[DFT (LDA)] YLaGeI2 (space group R3m), ultrathin sheet, 1 layer: calculated band gap = 0.23 eV
[DFT-r2SCAN] beta-brass (ZnCu) (space group Pm-3m), Li_Zn, 1 in 16: lattice constant a = 2.921 Å, mean distance from the doped site to its 8 nearest neighbours = 2.540 Å, change in volume per atom = -0.220 %
[rVV10] GeSb2SeTe3 (space group R3m), sheet, 1 layer: calculated smallest direct gap = 0.787 eV
[DFT-r2SCAN] Nb2O5 (niobium(V) oxide) (space group P2/m): volume = 13.8 Å³/atom; vs observed: Nb2O5 (C2/c): volume = 11.91 Å³/atom (diffraction)
[PET-OMat-S (machine-learned potential)] SnPbSi4C2Ge4 (space group Cm): volume = 20.0 Å³/atom
[HSE06@PBE] Pt2HfSSe5 (space group Cm), ultrathin sheet, 1 layer (remark: doubtful): electron affinity = 4.56 eV
[WC] ZnCd3MgTe5 (space group Cm): calculated widest gap near the Fermi level = 1.115 eV, calculated gap between filled and empty levels = 1.115 eV
[GFN1-xTB (tight binding)] B2PN (space group P-4m2): calculated band gap = 2.77 eV
[DFT-HSE06] ZrHfS2Se2 (space group P3m1), As_S (next to 3 Hf), under +2.4% of biaxial strain in the (0001) plane, 1 in 8: calculated gap between filled and empty levels = 0.000 eV
[PW91] La2Si3O9 (space group P63/m), neutral La vacancy, 28-atom cell: net spin moment of the cell = 3 μB, largest spin moment on one atom = 0.381 μB
[DFT-PBE] Al2Ni2CoTi (space group P3m1), (11-20) surface, 4.1 Å film: work function = 4.62 eV
[vdW-DF-cx] CuFe (space group P4/mmm) (remark: doubtful: the cell and its end members may not have kept one structure): energy of mixing from Cu and Fe in the Fm-3m structure = 140.8 meV/atom
[DFT-HSE06] VCl3 (vanadium(III) chloride), ultrathin sheet: largest spin moment on one atom = 1.896 μB
[PBE+D3(BJ)] WAu2S4 (space group P-42m), ultrathin sheet, 1 layer: ionization energy = 5.05 eV
[DFT (LDA)] Zn2GeSiN4 (space group Pc) (remark: doubtful: it includes the strain energy of another functional's geometry): formation energy = -0.76 eV/atom
[DFT-r2SCAN] TaBGe2 (space group P3m1), Ga substituting for Ge (7-fold site), 1 in 18 (remark: doubtful): mean distance from the doped site to its nearest neighbour = 2.158 Å